crystal	space group	case	experimental value	functional	remark	result
PbMn₁₉O₂₀	I4/m	-	-	r2SCAN+U	-	formation energy per atom -1.89 eV atom⁻¹
CdPoO₃	R-3	-	-	r2SCAN+rVV10	-	bulk modulus B_0 88 GPa
Cu₄Mn₃O₈	R-3m	-	-	GGA-PBE	-	largest atomic magnetic moment 2.41 Bohr magnetons; saturation magnetization 0.00 T; magnetic energy difference ΔE = E_other − E_FM (lowest-energy other order) -7 meV per magnetic atom
manganic oxide (Mn₂O₃)	R-3	-	-	r²SCAN	-	net magnetization 0.00 μB/atom
PdTeCl	C2/m	-	-	HSE	-	calculated smallest direct band-gap energy E_g,dir 1.95 eV
ZrBeC	P-6m2	-	-	r²SCAN	-	formation energy per atom -0.67 eV atom⁻¹
Rb2MnSe2	Ibam	-	-	r²SCAN	-	largest atomic magnetic moment 4.21 Bohr magnetons; saturation magnetization 0.00 T; magnetic energy difference ΔE = E_other − E_FM (lowest-energy other order) -135 meV per magnetic atom
Ta₃Os₂Ir₅Cu₁₀	P4/mmm	-	-	GGA-PBE	-	net magnetization 0.00 μB/atom
HfIr	P31m	-	-	r²SCAN	-	density ρ 17.47 g/cm³; energy relative to the most stable decomposition products 111 meV per atom; atomisation energy per atom 7.69 eV atom⁻¹; DOS at E_F 0.73 per eV per atom
chalcopyrite silver gallium ditelluride	-	-	density = 6.05 g/cm³ (chalcopyrite, X-ray), cohesive energy = 2.81 eV per atom (mass spectrometry)	r2SCAN+rVV10	-	density ρ 5.96 g/cm³; energy relative to the most stable decomposition products -25 meV per atom; atomisation energy per atom 3.10 eV atom⁻¹
Zr₂SbP	P6₃/mmc	-	-	r²SCAN	-	density ρ 6.53 g/cm³; energy relative to the most stable decomposition products -103 meV per atom; atomisation energy per atom 5.62 eV atom⁻¹; DOS at E_F 0.25 per eV per atom
FeMo₂O₆	P-42₁m	-	-	r2SCAN+U	-	volume 11.1 Å^3/atom
Sb₂Te₂S	R-3m	-	-	r2SCAN+D4	-	formation energy per atom -0.19 eV atom⁻¹
GdPd₇B₂	Fm-3m	-	-	r²SCAN	the magnetic order is undecided	net magnetization 0.72 μB/atom
Hf₅Sn₂S₁₂	P-3m1	spin-unpolarized	-	GGA-PBE	-	volume 28.0 Å^3/atom
Mn₃Ni₂Al	P4/mmm	-	-	r²SCAN	-	density ρ 6.53 g/cm³; energy relative to the most stable decomposition products 69 meV per atom; atomisation energy per atom 4.03 eV atom⁻¹; DOS at E_F 0.57 per eV per atom
zincblende thallium antimonide	-	-	-	r²SCAN	-	density ρ 7.21 g/cm³; atomisation energy per atom 2.23 eV atom⁻¹; DOS at E_F 0.07 per eV per atom
BaFeBO₄	P6₃	-	-	r2SCAN+U	-	density ρ 4.74 g/cm³
Na₂Zn(SeO₄)₂·2H₂O	P-1	-	-	r2SCAN+rVV10	-	density ρ 3.60 g/cm³; energy relative to the most stable decomposition products -16 meV per atom; atomisation energy per atom 3.75 eV atom⁻¹
iridium monoboride (IrB)	P6₃/mmc	-	-	r²SCAN	-	volume 10.9 Å^3/atom
WCoP	Pnma	compare: mixture	-	PBEsol against the same mixture	-	ΔE vs. competing-phase mixture (PBEsol) -59 meV per atom
epsilon-iron(III) oxyhydroxide	-	-	volume = 8.19 Å³/atom (diffraction)	GGA-PBE	-	volume 8.4 Å^3/atom
Mo7O(P2O7)6	Amm2	-	-	r2SCAN+U	-	volume 13.8 Å^3/atom
Ba₄Ca₅P₆	P31m	-	-	HSE	-	calculated smallest direct band-gap energy E_g,dir 2.08 eV